## PbAu2Y2 [P42/mnm]
DFT-PBEsol results
average linear CTE at 300 K from full quasi-harmonic PBEsol calculations: 16.9 ppm/K
PBEsol percentage of the other modes' thermal expansion cancelled at 300 K by phonons that stiffen on expansion: 0.0 %
mismatch between the PBEsol mean linear thermal expansion coefficient at 300 K and 21 × 10⁻⁶ K⁻¹: 5.9 ppm/K

## CrTa2B2 [P4/mbm]
DFT-r2SCAN results
net magnetization: 0.00 μB per atom

## Cd2AuCa [Cmcm]
DFT-r2SCAN results
formation enthalpy: -0.53 eV atom⁻¹

## GaAsO4 [P21/c]
DFT-HSE06 results
calculated VBM–CBM gap: 3.21 eV

## AgLi3S2 [Ibam], gap: HSE06, wavelength: 589, thickness: 500
r²SCAN+rVV10 with independent particles and HSE06's gap, at 589 nm results
real part of the refractive index at 589 nm (provided the direct gap exceeds the photon energy): 2.28
double refraction at 589 nm (if that is longer than the direct-gap wavelength): 0.025

## BaAlBO3F2 [P-62c]
DFT-r2SCAN results
remark: without LO-TO splitting
highest-frequency Γ mode without LO–TO splitting: 1289 1/cm

## Bi4Ti3Li2 [P63/mcm]
r²SCAN+rVV10 results
remark: the magnetic order is undecided
largest local moment: 0.97 μB
magnetisation μ0M: 0.18 T
unsigned degree of spin polarisation at EF: 39 %
lowest energy among non-FM spin configurations, referenced to FM: 0.2 meV per magnetic atom

## post-perovskite MgNaF3
DFT-HSE06 results
calculated smallest direct band-gap energy Eg,dir: 9.25 eV

## AuLaO3 [Pnma]
DFT-r2SCAN results
volume per atom: 14.8 A^3/atom
expt.: AuLaO3 (Pbcm): volume = 15.02 Å³/atom (diffraction)

## TcLuSrH6 [F-43m]
DFT-HSE06 results
calculated VBM–CBM gap: 3.21 eV

## SrTa2O6 [P-31m]
DFT-HSE06 results
calculated VBM–CBM gap: 6.05 eV
expt.: SrTa2O6 (orthorhombic, Pnma): band gap = 4.4 eV

## CuSm2RbS4 [Cmcm]
DFT-r2SCAN results
formation enthalpy: -1.91 eV atom⁻¹

## Li3KSe2 [C2/m]
DFT-PBEsol results
high-frequency dielectric constant ε∞: 4.19
lowest zone-centre optical mode frequency: 48 1/cm
maximum zone-center phonon frequency with LO-TO splitting: 511 1/cm
total width Δω of the hyperbolic spectral ranges: 226 1/cm

## HfBeF6 [P1]
DFT-r2SCAN results
high-frequency dielectric constant ε∞: 2.34
minimum optical vibrational frequency: 121 1/cm
maximum zone-center phonon frequency with LO-TO splitting: 1006 1/cm
total width Δω of the hyperbolic spectral ranges: 608 1/cm
ω_min of the polar optical modes: 121 1/cm

## W2Mg3TeO12 [P2/c]
DFT-r2SCAN results
volume per atom: 11.0 A^3/atom

## AlGeTe3 [P-31m]
r²SCAN+D4 results
net magnetization: 0.00 μB per atom

## PdBrCl [P21]
rev-vdW-DF2 results
volume per atom: 24.0 A^3/atom

## H-phase AlTi2C, wavelength: 800, thickness: 10
DFT-PBEsol results
minimum ħω_p over polarizations: 2.13 eV
ωp,mid/ωp,max (principal values): 1
800 nm reflectivity: 51 %
Q_LSP (−ε′/ε″) at 800 nm: 0.00
CIE L*: 73
CIELAB a*: -3

## Pb2IF3 [P4/nmm]
DFT-r2SCAN results
high-frequency dielectric constant ε∞: 4.54

## CdAgScP2 [P3m1]
r²SCAN+rVV10 results
ρ: 5.68 g/cc
energy of cohesion: 3.79 eV atom⁻¹

## Pd6SiP [Amm2]
DFT-r2SCAN results
solar absorptance of a flat surface: 39 %
Q_LSP (−ε′/ε″) at 532 nm: 0.27
532 nm reflectivity: 54 %
daylight transmittance at a film thickness of 10 nm: 28 %
difference in reflectivity between polarization directions at a wavelength of 532 nm: 7 points

## ScIn2GaCl6 [Fm-3m]
r²SCAN+rVV10, averaged at 300 K results
average hole effective mass: 0.64 mₑ

## LaPdSi3 [I4mm]
DFT-r2SCAN results
net magnetization: 0.00 μB per atom

## CaCl2F8 [P4/mcc]
DFT-r2SCAN results
ρ: 2.53 g/cc
E_compound − E_competing phases: 44 meV/atom
energy of cohesion: 2.67 eV atom⁻¹